Computed values

CaF2-type nickel disilicide, under biaxial strain of +2% in the (001) plane, other dimensions fixed by DFT-PBEsol => DOS within ~0.2 eV of E<sub>F</sub> 0.307 states/eV per atom, mean carrier speed at the Fermi energy 6.793 10⁵ m/s, intraband plasma frequency ω<sub>p</sub> (isotropic average) 5.605 eV, in-plane Drude plasma frequency 5.654 eV, Drude ħω_p (c-axis component) 5.504 eV, direction-averaged ρλ 12.59 10⁻¹⁶ Ω m² [experiment: unstrained NiSi2 (Fm-3m): plasma energy = 4.6 eV (Drude fit to optical constants); unstrained NiSi2 (Fm-3m): plasma energy = 4.6 eV]
tetragonal Ir<sub>3</sub>CuAl<sub>4</sub> (space group P4/mmm) by DFT-HSE06 => DOS within ~0.2 eV of E<sub>F</sub> 0.153 states/eV per atom, polycrystalline shear modulus in the Voigt-Reuss-Hill approximation 118.5 GPa, aggregate Young's modulus Y (VRH) 299.7 GPa, elastic stiffness coefficient c<sub>11</sub> 371.3 GPa, elastic stiffness coefficient c<sub>12</sub> 136.8 GPa, elastic stiffness coefficient c<sub>13</sub> 151.6 GPa
Rb2PdF5 (space group P4/mmm), at 2.5 GPa by HSE12s => DOS within ~0.2 eV of E<sub>F</sub> 0.053 states/eV per atom
tetragonal ZrTiZn (space group I4mm) by TASK => DOS within ~0.2 eV of E<sub>F</sub> 0.813 states/eV per atom, mean carrier speed at the Fermi energy 3.275 10⁵ m/s
hexagonal ZrGa<sub>2</sub> (space group P6/mmm), +4.5% [0001]/[11-20] shear strain by DFT-PBEsol => DOS within ~0.2 eV of E<sub>F</sub> 0.193 states/eV per atom, E(ε) − E(0) 9.728 meV per atom, shear component of the stress tensor 3.998 GPa
cubic ZrNi<sub>4</sub>Ag (space group F-43m), +2.4% isotropic strain within the (001) plane by MVS => DOS within ~0.2 eV of E<sub>F</sub> 0.700 states/eV per atom
orthorhombic HfPt (space group Cmcm), in the TiPt lattice by DFT-r2SCAN (remark: doubtful: it relaxed to a cell whose proportions differ from the given one's by over 8%) => DOS within ~0.2 eV of E<sub>F</sub> 0.285 states/eV per atom, mean carrier speed at the Fermi energy 4.605 10⁵ m/s, intraband plasma frequency ω<sub>p</sub> (isotropic average) 3.553 eV, direction-averaged ρλ 26.30 10⁻¹⁶ Ω m²
tetragonal SrAg<sub>2</sub>Ga<sub>2</sub> (space group I4/mmm) by revTPSS => DOS within ~0.2 eV of E<sub>F</sub> 0.499 states/eV per atom